r2SCANh run on Ce2BaSnO6 in R3, with the lattice vectors of Ce2SnPbO6 finished: theoretical direct band gap = 2.456 eV
GW (G0W0 from PBE) run on LaTaO4 in P-4m2, with the lattice vectors of YTaO4 finished: theoretical direct band gap = 2.921 eV
PBE0 run on rock-salt CsBr in Fm-3m finished: theoretical direct band gap = 6.330 eV [measured: CsBr (Pm-3m): band gap = 7.3 eV]
LDA run on CuI in P4/nmm, +2% uniaxial strain along [110], other dimensions held finished: theoretical direct band gap = 1.739 eV [measured: unstrained CuI (F-43m): band gap = 2.95 eV (298 K)]